We ran optB88-vdW//rev-vdW-DF2 on the reaction cyclo[C(CH3)CH2CH2CHCH]* → MeCpH* + H* on Ru(0001) (MeCpH: 1-methylcyclopentadiene) (remark: not checked against measurements) and found that its reaction energy at infinite separation of the adsorbed species is -0.39 eV.

We ran RPBE on PdCd (P4/mmm) and found that its a-axis length is 3.1013 angstrom and its c lattice constant is 3.7606 angstrom. Measurements on PdCd (P4/mmm) find a = 3.032, c = 3.623 Å (296 K, powder XRD).

We ran transition-state theory on HSE06-D3(BJ)//r2SCAN+rVV10 on GeH4 adsorbed on adsorbate-free Ge(100) with p(2×2) dimer buckling (surface cell area 1.28 nm², p = 10 Pa) (remark: not checked against measurements) and found that its log10 of the equilibrium site occupancy (fraction of sites) by the intact molecule at 250 °C, neglecting reactions is -6.1.

When the gas-phase dissociative ionization e⁻ + BMeCl → BCl⁺ + CH3 + 2 e⁻ is calculated with r2SCAN-D4//ωB97X-D3(BJ) (remark: not checked against measurements), the 0 K thermochemical threshold energy is 12.54 eV.

We ran r2SCAN+rVV10 on Br on S's site in free-standing monolayer 1T-HfS2 (remark: depends on the cell's size; a lower bound, as the guest's own compounds aren't counted; not checked against measurements) and found that its defect formation energy in the neutral charge state, Hf-rich limit, elemental solid Br reference is -2.12 eV and its defect formation energy in the neutral charge state, S-rich limit, elemental solid Br reference is 0.49 eV.

We ran ωB97M-V/C-PCM//B3LYP-D4 on the Si(SiH3)F2-H + H2O2 reaction (aqueous Si-H oxidation, cluster model of Si) (explicit solvation by 3 extra waters, 1 molar etchant, oxidation in more than one elementary step) (remark: this method missed its lab check; probably too high, as this functional overestimates saddles with a long O-O bond) and found that its relative Gibbs energy of TS2 at 25 °C (forming H-O, breaking Si-H and O-O, transferring H, separated reactants = 0) is 104.0 kJ/mol.

We ran ωB97M(2)//PBE0-D3(BJ) on the gas-phase reaction Al(Me-amd)(C2H5)2 → AlH(Me-amd)(C2H5) + C2H4 (Me-amd: N,N'-dimethylacetamidinate) (remark: the same calculation in ωB97M-V missed its lab check on main-group barriers) and found that its Eyring activation enthalpy at 298 K (single step) is 206.9 kJ/mol.

When an unsupported (01-12) slab of corundum-type α-Ga2O3 (space group R-3c) containing 8 cation layers (Miller indices referred to a 5.0 × 5.0 × 13.4 Å cell, 3 H2O adsorbed per 27 Å² surface cell on each side) is calculated with r2SCAN+rVV10 (remark: not checked against measurements), the energy relative to the bulk β (C2/m) phase and free H2O at 0 K is -134.6 meV per cation and the energy of the crystal that it was cut from relative to the bulk β (C2/m) phase is -1.3 meV per cation.

When an O atom (bonded to 2 In and 1 Ga; 3.66 Å from the defect) at an O vacancy (charge +2; the missing O was bonded to 2 In and 2 Ga; nearest metals In at 2.1 Å, Ga at 2.4 Å, Ga at 2.5 Å, In at 2.5 Å and Ga at 3.6 Å) in a-In-Ga-O (cation ratio In:Ga = 1:2) is calculated with r2SCAN (remark: not checked against measurements; a learned potential made the glass; without the cell's charged background, about 0.2 eV higher per unit of positive charge; with the core hole its sign may differ), the initial-state O 1s core-level binding energy shift relative to the O average in the defect-free film is -0.41 eV and the initial-state contribution to the O 1s binding energy shift, referenced to the same atom with no defect present is 0.17 eV.

We ran CCSD(T)//ωB97X-D3(BJ) on gas-phase negative ion formation via e⁻ + ZrClBr2 → ZrBr2 + Cl⁻ (remark: not checked against measurements) and found that its 0 K thermochemical threshold energy is 1.73 eV.

When amorphous ZrO2 with one added Ru atom (q = +4, average of the lowest-energy sites of the cells) is calculated with r2SCAN (remark: this method missed its lab check; a learned potential made the glass), the separation of the ruthenium atom from its closest neighbor is 1.88 angstrom.

When β-Ga2O3 (C2/m) with Ce on 2.5% of the Ga sites (9.5×10²⁰ cm⁻³) (periodic array of neutral dopants, site beside 6 O, at the undoped r2SCAN lattice, no spin-orbit coupling) is calculated with LAK on r2SCAN geometries (remark: not checked against measurements; dopant states pin the Fermi level, so the carrier count is an estimate), the Fermi energy measured from the bottom of the conduction band for rigid filling of the undoped host bands with as many electrons is 0.475 eV and the rigid-band density of states at the Fermi level of the undoped host at the same electron concentration is 8.7e+20 per eV per cm³.

We ran HSE06+D3(BJ)//r2SCAN+rVV10 on a 6-atom Ir cluster on monolayer MoTe2 (unreacted with the surface) (remark: the same calculation in r2SCAN+rVV10 missed its lab check; rests on an intact structure that is metastable against reacting with the surface; the program warned about an electronic state; the flat form isn't level) and found that its energy of the heaped or upright form less the flat-lying form is -1.00 eV.

We ran DD-RSH-CAM on a P interstitial in monoclinic ScAl7N8 (No. 8) (ordered phase of the alloy) (remark: this charge state isn't settled) and found that its d_min(P–N), q = +3 is 1.66 angstrom, its d_min(P–N), q = 0 is 1.64 angstrom and its d_min(P–N), q = -1 is 1.65 angstrom.

When amorphous Al2O3 with one added In atom (charge state +1, averaged over cells) is calculated with r2SCAN (remark: a learned potential made the glass), the q_Bader(In) at the starting point of migration is 0.81 e, the M_tot at the migration IS is 0 Bohr magnetons, the distance from In to its nearest atom at the start of migration is 2.31 angstrom and the glass strain energy at the initial minimum of the migration path is 0.87 eV.

When the ionizing collision of an electron with a free CF3COOH molecule producing CF2C(O)OH + F⁺ + 2e (parent molecule: trifluoroacetic acid) is calculated with ωB97M-V//ωB97X-D3(BJ), the 0 K thermochemical threshold energy is 22.44 eV.

We ran rev-vdW-DF2//r2SCAN+rVV10 on the reaction La* + 3 F* + Sn(acac)2(g) → La vacancy + LaF2(acac)(g) + SnF(acac)(g) at a top La atom (originally bonded to 9 F) on LaF3(0001) (simulation cell with a 1.33 nm² cross-section parallel to the surface) (remark: r2SCAN+rVV10 missed its lab check on which materials etch) and found that its overall reaction energy, normalized per atom removed is 4.71 eV.

When the reaction N-H* + HfCp2Cl2 → N-Hf(C5H5)2Cl* + HCl (HfCp2Cl2 = dichlorobis(cyclopentadienyl)hafnium) at a full inhibitor layer of acetic acid (bound by AcOH + NH2* → C2H3O2* + NH3; 4.3 per nm²), less one molecule per cell, on amorphous Si3N4 with 4.3×10¹⁴ cm⁻² NH2 and 4.3×10¹⁴ cm⁻² NH (surface cell area 1.16 nm², p = 10 Pa) is calculated with transition-state theory on r2SCAN+rVV10 (remark: not checked against measurements; its edge-sharing tetrahedra may be unusually reactive; one patch of a glass that a learned potential made; the slab has a lower form; with estimated vibrations), the log10 of the forward prefactor in s⁻¹ at 250 °C, with the adsorbed state as the initial state is 11.3 and the log10[k(250 °C)/s⁻¹] for the adsorbed precursor state reacting is -17.2.

When wurtzite AlN alloyed with Sc at 25% of the cation sites ((0001) growth plane, -1% biaxial strain, disorder represented by a single quasi-random Al36Sc12N48 supercell) is calculated with LDA (remark: not checked against measurements), the piezoelectrically stiffened longitudinal sound velocity along the c axis is 9.32 km s⁻¹.

We ran r2SCAN on interstitial O in BN (F-43m) (remark: the spin is unsure; a lower state may be missing) and found that its number of unpaired electrons in the +1 charge state is 1, its number of unpaired electrons in the 0 charge state is 0.0, its number of unpaired electrons in the -2 charge state is 0.0 and its O site-projected magnetic moment inside the PAW augmentation sphere, defect charge +1 is 0.04 Bohr magnetons.

We ran DD-RSH-CAM on a Mg atom occupying a Ga lattice site in monoclinic GaAl7N8 (No. 8) (ordered phase of the alloy) (remark: a further charge may be stable; this method missed its lab check) and found that its q_max (stable charge states) is 0.00 e and its lowest stable charge state q is -1 e.

We ran scalar-relativistic r2SCAN on an isolated neutral Ba–Pt atom pair (lowest electronic state found, classical scattering, repulsive part of the potential, Pt projectile on a stationary Ba target, lab-frame energy) (remark: not checked against measurements) and found that its elastic stopping cross section at 242 eV is 657 eV Å², its elastic stopping cross section at 726 eV is 1340 eV Å², its elastic stopping cross section at 2421 eV is 2670 eV Å² and its elastic stopping cross section at 7262 eV is 4500 eV Å².

When (cyclopentadienyl)tris(dimethylamido)hafnium adsorbed on TiN(111) covered by a complete O layer continuing the N sublattice, with H on one third of the O atoms (cell footprint 0.93 nm²) is calculated with r2SCAN+rVV10 (remark: crowded by its periodic images), the shortest distance from the molecule's N to the surface's H is 1.57 angstrom, the maximum adsorption-induced Hf–N bond stretching in the molecule is 5 % and the net Bader charge of the adsorbed molecule is 0.18 e.

When the gas-phase silylation reaction YCl3 + SiH4 → Y(SiH3)Cl2 + HCl is calculated with PBE0-D3(BJ)//ωB97X-D3(BJ) (remark: not checked against measurements), the enthalpy of reaction at 298 K is 218.8 kJ/mol.

When a near-interface O vacancy with added NH, for a-Al2O3 on a-InGaZnO4 (0.4 Å deep in a-Al2O3, measured from interface 2) is calculated with HSE06 (remark: one site in one model; the passivant doesn't stay bonded at the defect; this method missed its lab check), the isotropic N-14 hyperfine coupling constant of the atom with the largest spin density, charge state +3 is 32.9 MHz.

When an O atom (bonded to 1 Ga and 2 Zn; to 1 Ga and 3 Zn without the defect; 3.37 Å from the defect) at an O vacancy (charge +2; the missing O was bonded to 1 In and 3 Zn; nearest metals Zn at 2.0 Å, Zn at 2.3 Å, In at 2.4 Å, Zn at 2.6 Å and Zn at 3.3 Å) in amorphous In-Ga-Zn oxide (In:Ga:Zn = 1:1:4) is calculated with r2SCAN (remark: such values missed their lab check; a learned potential made the glass), the nuclear quadrupole coupling constant C_Q of ¹⁷O is -3.08 MHz and the quadrupolar asymmetry parameter ηQ is 0.17.

We ran r2SCAN + Landauer transport on the fcc Ir(111)/Si (6.9 atoms/nm²)/fcc Ir(111) interface (bottom-to-top order, close-packed directions parallel, both leads aligned) (remark: this method missed its lab check on sharp joins of pure metals; an idealized interface) and found that its area-specific resistance is 0.639 fΩ m², its R̄ is 54.8 % and its Landauer conductance per unit area is 0.8573 ×10¹⁵ S/m².

We ran r2SCAN+rVV10 on polar orthorhombic (Pca21) HfO2 with Ti on 6.25% of the cation sites ((001) film at +2% biaxial strain, one quasi-random Hf30Ti2O64 cell, single domain, axis 1 the long one and 3 along the polarization as counted from fluorite) (remark: not checked against measurements) and found that its piezoelectric stress constant e33 is -2.21 C/m², its piezoelectric stress constant e31 is -3.71 C/m², its piezoelectric stress constant e32 is -2.15 C/m², its piezoelectric stress constant e15 is -0.73 C/m² and its piezoelectric stress constant e24 is 0.44 C/m².

When aqueous-phase rupture of the Si–O linkage in Si(OSiH3)2F-OSiH3, a cluster mimicking SiO2, by HF2⁻ in the presence of NH4⁺ (3 additional explicit water molecules, 1 M preassociated etchant, associative pathway) is calculated with r2SCAN-D4/SMD//B3LYP-D4 (remark: this method missed its lab check), the activation free energy at 25 °C (largest rise from the reactants or any earlier minimum) is 51.9 kJ/mol and the lg(k/s⁻¹) per bond from Eyring theory at 25 °C and c(preassociated etchant) = 1 mol/L is 3.7.

When the reaction OH(surface) + HCl(g) → Cl(surface) + H2O(g) on rearranged form of hydroxylated hexagonal La2O3(0001), with OH, after replacing 10.0 OH per nm² by Cl (1.20 nm² cell) is calculated with rev-vdW-DF2//r2SCAN+rVV10 (remark: not checked against measurements; a rebuilt layer, which a real surface needn't reach), the average ΔE of reaction over the coverage range from zero to the present coverage is -0.67 eV and the average reaction energy from 7.5 per nm² to this coverage is -0.57 eV.

When the loss of one O atom from adsorbed PF2O to the Rh(211) surface, leaving PF2* and O* is calculated with RPBE//rev-vdW-DF2 (remark: not checked against measurements), the reaction energy at infinite separation of the adsorbed species is 0.03 eV.

We ran PBEsol + Boltzmann transport on clean, flat fcc Cu(111) surface (surface cell area 89 Å²) (remark: the same calculation in r2SCAN missed its lab check) and found that its complement of the specularity parameter, 1 - p (0 for specular scattering) is 0.201, its dρ/d(1/t) per surface in the thick-film limit is 2.32 μΩ cm nm, its unrelaxed 1 − p, with p the Fuchs specularity parameter (0 for specular reflection) is 0.201 and its surface-scattering contribution to the resistivity–thickness product per surface, thick-film limit, for fully diffuse scattering (p = 0) is 11.55 μΩ cm nm.